Calculated properties

Calculations on rutile TiO2 (P42/mnm) with DFT (PBEsol) (remark: of the electrons alone, at long wavelengths) yield an index of refraction of 2.81 and a birefringence of 0.252. When it is measured, the refractive index is 2.7 (rutile, in air) and the size of the birefringence is 0.287 (rutile, visible).
With revPBE, we obtain for BaNiF4 (Cmc21) (remark: of the electrons alone, at long wavelengths) an index of refraction of 1.69 and a birefringence of 0.181.
With r2SCAN meta-GGA, we obtain for CsCl-type thallium chloride (lattice parameters and atomic positions from r2SCAN+rVV10) (remark: of the electrons alone, at long wavelengths) an index of refraction of 2.26 and a birefringence of 0.000. In the lab, it shows a refractive index of 2.247 (at 589 nm).
With BLYP, we obtain for strontium azide (Sr(N₃)₂) (Fddd, orthorhombic) (remark: of the electrons alone, at long wavelengths) an index of refraction of 1.67 and a birefringence of 0.379.
Calculations on zircon-type ZrSiO₄ with revPBE+D3 (remark: of the electrons alone, at long wavelengths) yield an index of refraction of 2.04 and a birefringence of 0.0504. Experimentally, it has a refractive index of 1.92 (zircon, at 589 nm, 293 K) and a size of the birefringence of 0.055 (zircon, single crystal, visible).
With DFT-LDA, we obtain for scheelite-type calcium tungstate (remark: of the electrons alone, at long wavelengths) an index of refraction of 2.02 and a birefringence of 0.0242. In experiments on it, the refractive index is 1.92 (scheelite, at 589 nm, mean index) and the size of the birefringence is 0.017 (scheelite, single crystal, natural gem mineral).
Calculations on scheelite-type sodium periodate (I4₁/a, tetragonal) with DFT-LDA (remark: of the electrons alone, at long wavelengths) yield an index of refraction of 1.90 and a birefringence of 0.0757. When it is measured, the refractive index is 1.743 (powder, at 589 nm, along c, grain immersion in white light).
With r2SCAN+U with independent particles and HSE06's gap, at 589 nm, we obtain for rock salt nickel oxide (based on the r²SCAN + U crystal structure) an index of refraction of 2.25 and a birefringence of 0.00147. When it is measured, the refractive index is 2.27 (bunsenite, rock-salt, at 671 nm) and the size of the birefringence is 0.003 (at 590 nm, thin layer, single antiferromagnetic domain below Néel temperature, optic axis [111], approximate).
With r2SCAN meta-GGA, we obtain for alpha-germanium selenide (Pnma, orthorhombic) (structure relaxed with r2SCAN+D4) (remark: of the electrons alone, at long wavelengths) an index of refraction of 3.49 and a birefringence of 0.190. When GeSe (Pnma) is measured, the refractive index is 4.25 (at 589 nm).
Calculations on strontium nitrate (Sr(NO₃)₂) (Pa-3, cubic) (r2SCAN-optimized structure) with r2SCAN with independent particles and G0W0's gap, at long wavelengths yield an index of refraction of 1.56 and a birefringence of 0.000. When it is measured, the refractive index is 1.586 (single crystal, at 589 nm).
With DFT (PBEsol), we obtain for rutile zinc fluoride (P4₂/mnm, tetragonal) (r2SCAN-optimized structure) (remark: on the structure from r²SCAN, of the electrons alone, at long wavelengths) an index of refraction of 1.62 and a birefringence of 0.0337. Measurements on ZnF2 (P42/mnm) find a refractive index of 1.497 (rutile, single crystal).
Calculations on zincochromite (zinc chromite) with HSEsol (remark: of the electrons alone, at long wavelengths) yield an index of refraction of 2.10 and a birefringence of 0.000.
Calculations on zinc aluminate spinel (Fd-3m, cubic) with r2SCAN meta-GGA (remark: of the electrons alone, at long wavelengths) yield an index of refraction of 1.79. As measured, ZnAl2O4 (Fd-3m) has a refractive index of 1.805 (spinel, at 589 nm, artificial).
Calculations on Ca₂Mg₅Si₈O₂₂(OH)₂ (C2/m, monoclinic) with HSE06 hybrid DFT (remark: of the electrons alone, at long wavelengths) yield an index of refraction of 1.60 and a birefringence of 0.0296. In experiments on Ca2Mg5Si8O22(OH)2 (C2/m), the refractive index is 1.61 (tremolite, at 589 nm, single value) and the size of the birefringence is 0.026 (tremolite, at 589 nm).
Calculations on orthorhombic YFeO3 (Pnma) with revPBE+D3 (remark: of the electrons alone, at long wavelengths) yield an index of refraction of 3.33 and a birefringence of 0.199. As measured, it has a size of the birefringence of 0.034 (single crystal, n_a - n_b, light along c, wavelengths 1100-1800 nm; later compensator data somewhat smaller, polarization rotation spectrum).
With PBEsol+U, we obtain for orthorhombic copper germanate (remark: of the electrons alone, at long wavelengths, on the crystal relaxed again in that, with a U of 7 eV on Cu) an index of refraction of 2.03 and a birefringence of 0.246.
With HSEsol, we obtain for alpha-bismuth tantalate (remark: of the electrons alone, at long wavelengths) an index of refraction of 2.25 and a birefringence of 0.0600.
With revPBE, we obtain for rock salt lithium chloride (Fm-3m, cubic) (remark: of the electrons alone, at long wavelengths) an index of refraction of 1.68 and a birefringence of 0.000. As measured, LiCl (Fm-3m) has a refractive index of 1.662 (at 589.3 nm, immersion method).
Calculations on rock-salt PbSe (Fm-3m) (on the r2SCAN+D4 structure) with r2SCAN meta-GGA (remark: of the electrons alone, at long wavelengths) yield an index of refraction of 4.17 and a birefringence of 0.000. Experimentally, it has a refractive index of 4.65 (at 1240 nm).
Calculations on potassium chromate (K₂CrO₄) (Pnma, orthorhombic) with DFT-LDA (remark: of the electrons alone, at long wavelengths) yield an index of refraction of 1.74 and a birefringence of 0.0204. Measurements on it find a refractive index of 1.722 (tarapacaite, α, orthorhombic, single crystal, at 589 nm).
With RPBE, we obtain for 1T-zirconium disulfide (remark: it relaxed far from the starting structure; of the electrons alone, at long wavelengths) an index of refraction of 2.52 and a birefringence of 1.26. As measured, it has a refractive index of 1.74 (at 589 nm, least principal value).
Calculations on zirconium triselenide (ZrSe₃) (P2₁/m, monoclinic) with r2SCAN meta-GGA (remark: of the electrons alone, at long wavelengths) yield an index of refraction of 2.93 and a birefringence of 0.802.
Calculations on rock-salt CaS (Fm-3m) with PBE0 (remark: of the electrons alone, at long wavelengths) yield an index of refraction of 2.10 and a birefringence of 0.000.
With RPBE, we obtain for orthorhombic LaGaO3 (Pnma) (remark: of the electrons alone, at long wavelengths) an index of refraction of 2.25 and a birefringence of 0.0280.